DFT results

| crystal | symmetry | case | method | remark | result | experimental value |
|---|---|---|---|---|---|---|
| InAuHf | F-43m | - | PBEsol | - | m_e* 0.30 m0 | - |
| Zr3Cd3Cu2 | P-62m | - | PBEsol | without LO-TO splitting | ω_max(Γ) 216 1/cm | - |
| Mg2STe | P3m1 | -1% strain applied along the [0001] axis | LDA | - | strain energy 0.417 meV per atom; uniaxial stress σ (positive in tension) -0.475 GPa | - |
| Hg2Cd3MgTe6 | P3m1 | +3.6% strain applied along the [1-100] axis | PBEsol | - | mean atomic volume 35 Å^3/atom | - |
| Mo4CoNb3 | P4/mmm | - | r²SCAN+rVV10 | - | near-Fermi-level density of states (DOS, window half-width ≈ 0.2 eV) 0.584 states/eV per atom; spin polarisation in the vicinity of the Fermi level 12.78 %; largest on-site spin moment 1.822 Bohr magnetons | - |
| NbIrCo2 | P4/mmm | - | N12 | without LO-TO splitting | ω_max(Γ) 233 1/cm | - |
| Sn4GaZnMn6 | P6/mmm | - | r2SCAN | doubtful | frequency of the lowest Γ-point optical mode (negative values denote imaginary frequencies) 65.14 1/cm | - |
| AgMgLa | I4/mmm | - | WC | - | mean atomic volume 25 Å^3/atom | - |
| Sn2RbCsO3 | R-3m | ε_biax = -1.6% in the (10-10) plane | HISS | without LO-TO splitting | ω_max(Γ) 738 1/cm | - |
| double perovskite NbAlSr2O6 | - | uniaxial strain ∥ [111]: +4.5%, transverse dimensions constant | PET-MAD-S 1.6+D3(BJ) (machine-learned potential) | - | strain energy 23.45 meV per atom; uniaxial stress σ (positive in tension) 13.73 GPa | - |
| PdCu4La | F-43m | using the LaPt4Pd cell parameters | HISS | - | near-Fermi-level density of states (DOS, window half-width ≈ 0.2 eV) 0.634 states/eV per atom | - |
| YNaO2 | P63/mmc | +1% strain applied along the [11-20] axis | WC | - | theoretical bandgap energy 3.8 eV | - |
| CdIn2F4 | I4/mmm | - | rVV10 | without LO-TO splitting | ω_max(Γ) 347 1/cm | - |
| PbO | Imm2 | +1.6% biaxial strain in the (001) plane, other dimensions held | HSE06 | - | theoretical bandgap energy 2.1 eV | unstrained PbO (α-PbO litharge, tetragonal, P4/nmm): band gap = 1.92 eV |
| Ca5As8 | C2/m | - | optPBE-vdW | - | mean atomic volume 26 Å^3/atom | - |
| CuAu-ordered CuInS2 | P-4m2 | - | r²SCAN+D3(BJ) | - | ΔE_f -0.7 eV per atom | CuInS2 (I-42d): formation enthalpy = -221.7 kJ/mol, or -0.5744 eV/atom |
| PtMn4Ta | F-43m | - | PBEsol | doubtful: the average over energy may be far from the value at the Fermi level itself, and can even change the other way | near-Fermi-level density of states (DOS, window half-width ≈ 0.2 eV) 1.319 states/eV per atom | - |
| B2Sc3N5 | R3m | - | r2SCAN | - | theoretical bandgap energy 2.5 eV | - |
| Zn2Sr3Ba | P4mm | +1% strain applied along the [001] axis | r2SCAN | - | lattice constant a 3.990 angstrom; c 14.75 angstrom; theoretical density 3.755 g/cc; nearest-neighbor distance averaged over all atoms 3.388 angstrom; shortest bond length from Sr to its first coordination sphere 3.352 angstrom; distance from Sr to its farthest first-shell neighbor 4.465 angstrom | - |
| delafossite AlCuO2 | R-3m | +3% biaxial strain in (10-10), no Poisson relaxation | PET-OMat-S+D3(BJ) (machine-learned potential) | - | strain energy 26.70 meV per atom; ⟨σ_∥⟩ (tension positive) 13.15 GPa | - |
| BaHOI | P63mc | under 1.5 GPa | PBEsol | without LO-TO splitting | ω_max(Γ) 3576 1/cm | - |
| Zn3MgS2Se2 | Amm2 | - | r2SCAN | - | total (electronic + ionic) dielectric constant 8 | - |
| AuV2 | C2/m | uniaxial strain ∥ [001]: -2.4%, transverse dimensions constant | r2SCAN | - | frequency of the lowest Γ-point optical mode (negative values denote imaginary frequencies) 102.2 1/cm | - |
| Lu2Ba2O5 | P4/mmm | - | DSH+SOC | - | theoretical bandgap energy 4.7 eV | - |
| MgAl2TiO6 | R3 | -3.6% uniaxial strain along [0001], other dimensions held | PBEsol | - | frequency of the lowest Γ-point optical mode (negative values denote imaginary frequencies) 258.5 1/cm | - |
| Zn2Cd4STe5 | P3m1 | - | r²SCAN+D3(BJ)-ATM | - | harmonic mean of the directional hole effective masses 0.256 m0 | - |
| InGa3AsSb3 | R3m | - | PBEsol | - | B_0 51 GPa | - |
| KAsF4 | C2 | ε_biax = -0.75% in the (001) plane | r2SCAN | - | total (electronic + ionic) dielectric constant 6 | - |
| Pd3Fe | I4/mmm | - | EAM (force field) | - | frequency of the lowest Γ-point optical mode (negative values denote imaginary frequencies) 137.7 1/cm | - |
| MgGe2 | R-3m | - | r²SCAN+SOC | - | near-Fermi-level density of states (DOS, window half-width ≈ 0.4 eV) 0.229 states/eV per atom | - |
| BaCaTe2 | P4/mmm | on the lattice of SrCaTe2 | r2SCAN | - | nearest-neighbor distance averaged over all atoms 3.280 angstrom; ⟨d⟩ from the Ba site to its 6 NNs 3.281 angstrom | - |
| D022 TaNi3 | I4/mmm | -2.4% biaxial strain in the (100) plane | HSE06 | - | frequency of the lowest Γ-point optical mode (negative values denote imaginary frequencies) 175.8 1/cm | - |